Computed values

Rb2(SH)Br (P2_1/m, no. 11) / r2SCAN+rVV10 / mean Bader basin volume (Rb): 29.6 Å³ / mean Bader basin volume (H): 8.0 Å³ / mean Bader basin volume (S): 40.0 Å³ / mean Bader basin volume (Br): 48.2 Å³
RuPt2Al3 (P4/mmm, no. 123) / DFT-r2SCAN / energy of formation: -0.98 eV/atom
La3Pd4Si2 (C2/m, no. 12) / DFT-r2SCAN / width of hyperbolic range: 0.00 eV / mean interband ε2 from 800 to 2500 nm: 36
HoFe4Al8 (I4/mmm, no. 139) / DFT-r2SCAN / net moment without 4f moments: 7 μB per formula unit / magnetisation without 4f moments: 0.43 T / spin polarisation at Fermi level percent without 4f moments: -45
Eu3PaO6 (R-3, no. 148) / DFT-HSE06 / calculated gap of one spin: 5.43 eV
PuH2Br (R-3m, no. 166) / r2SCAN+rVV10 shifted to the HSE06 gap / refractive index at long wavelengths: 2.15 / electronic permittivity: 4.61 / refractive index at 589 nm: 2.22 / birefringence at long wavelengths: 0.082 / birefringence at 589 nm: 0.110 / Abbe number: 20
ordered K0.5Li0.5BeCl3 (R-3, no. 148) / r2SCAN+rVV10 / mean Bader basin volume (K): 21.2 Å³ / mean Bader basin volume (Li): 3.7 Å³ / mean Bader basin volume (Be): 2.1 Å³ / mean Bader basin volume (Cl): 35.2 Å³
Sr2AlH7 (C2/c, no. 15) / DFT-r2SCAN / distance to the next valence band: 0.00 eV
ScNiRuP2 (I-4m2, no. 119) / DFT-r2SCAN / energy of formation: -0.95 eV/atom
MnS2 (C2/m) / r2SCAN+rVV10 / calculated band gap: 0.51 eV; vs lab value: MnS2 (Pa-3): band gap 2.0 eV (approximate value quoted from Zhou et al.)
HBr phase III (Cmc2_1, no. 36) / r2SCAN+rVV10 / quadrupole coupling size (Br): 442 MHz / highest NQR line (Br): 223 MHz
Nb3Sb(PO4)6 (R3, no. 146) / DFT-r2SCAN / energy of formation: -2.48 eV/atom
ordered W0.25Mo0.75Fe2 (P3m1, no. 156) / DFT-r2SCAN / plasma frequency: 2.91 eV / rms Fermi velocity: 2.48 ×10⁵ m/s / resistivity times mean free path: 15.4 ×10⁻¹⁶ Ω m² / lowest plasma frequency: 2.84 eV / highest plasma frequency: 2.94 eV / resistivity times mean free path along best axis: 15.2 ×10⁻¹⁶ Ω m²
Ce3CmV4O16 (C222) / r2SCAN+U / mean Bader basin volume (Ce): 17.0 Å³ / mean Bader basin volume (Cm): 16.6 Å³ / mean Bader basin volume (V): 7.5 Å³ / mean Bader basin volume (O): 15.9 Å³
ordered Cs1.5Li0.5US3 (C2/m, no. 12) / DFT-HSE06 / calculated least direct gap: 2.34 eV
NiCu5Al2 (P4/mmm, no. 123) / DFT-r2SCAN / wavelength (dip in reflectance): 470 nm / reflectance (dip in reflectance): 43 %
CaPb3S4 (Cmmm, no. 65) / r2SCAN+rVV10 shifted to the HSE06 gap / refractive index at 589 nm (along a): 3.78 / refractive index at 589 nm (along b): 3.66 / refractive index at 589 nm (along c): 3.75
ZrVPd6 (P4/mmm, no. 123) / DFT-r2SCAN / field gradient Vzz (Zr): -0.08 ×10²¹ V/m² / field gradient's asymmetry (Zr): 0.00 / quadrupole coupling size (Zr): 0.346 MHz / highest NQR line (Zr): 0.104 MHz / field gradient Vzz (V): 0.26 ×10²¹ V/m² / field gradient's asymmetry (V): 0.00
BaMgAl (Pnma, no. 62) / DFT-r2SCAN / electrons per atom (filled shells, Ba 5p): 6.0 / band centre from the Fermi level (filled shells, Ba 5p): -13.84 eV / electrons per atom (filled shells, Al 3p): 3.4 / band centre from the Fermi level (filled shells, Al 3p): -1.11 eV
CaNi2Si3 (Cmcm, no. 63) / DFT-r2SCAN / plasma frequency: 2.30 eV / rms Fermi velocity: 3.69 ×10⁵ m/s / resistivity times mean free path: 37.1 ×10⁻¹⁶ Ω m² / lowest plasma frequency: 1.89 eV / highest plasma frequency: 2.57 eV / resistivity times mean free path along best axis: 32.7 ×10⁻¹⁶ Ω m²
Ni4CuGe (C2/m, no. 12) / DFT-r2SCAN / energy of formation: -0.08 eV/atom
BaFe2(P2O7)2 (C2/c, no. 15) / r2SCAN+U / elastic constant (C44): 28.1 GPa / elastic constant (C55): 62.3 GPa / elastic constant (C66): 56.3 GPa / elastic constant (C15): 3.6 GPa / elastic constant (C25): 12.5 GPa / elastic constant (C35): 7.2 GPa
Ag2PSe3 (P2_12_12_1, no. 19) / DFT-r2SCAN / mean electron mass: 0.65 m_e
Sc3HfAu4 (R-3m, no. 166) / DFT-r2SCAN / resistivity times mean free path along worst axis: 12.0 ×10⁻¹⁶ Ω m²